Simulation summary

Crystal, Space group, System, Theory, Result, measured
antifluorite Mg2Sn, Fm-3m, -, r2SCAN meta-GGA, shear modulus (Hill average) 36.38 GPa; Young's modulus (Hill average) 86.64 GPa; elastic constant C11 88.59 GPa; elastic constant C12 25.73 GPa; elastic constant C44 40.11 GPa, "shear modulus = 34.2 GPa (single crystal, isotropic average of measured single-crystal elastic constants), C11 = 82 GPa, C12 = 20.8 GPa, C44 = 36.6 GPa (300 K)"
CaIn2Si2, P4mm, +1% biaxial strain in the (001) plane, MACE-MPA-0 (machine-learned potential), "energy relative to the unstrained cell 0.618 meV/atom; mean in-plane stress, positive in tension 0.311 GPa", -
NbO5V, Pm, -0.8% biaxial strain in the (001) plane, GGA-PBE, mean electron mass 0.98 m_e, -
CFeO2Sr, P4/mmm, +0.75% uniaxial strain along [001], CHGNet 0.3.0 (machine-learned potential), volume 12.2 Å³/atom, -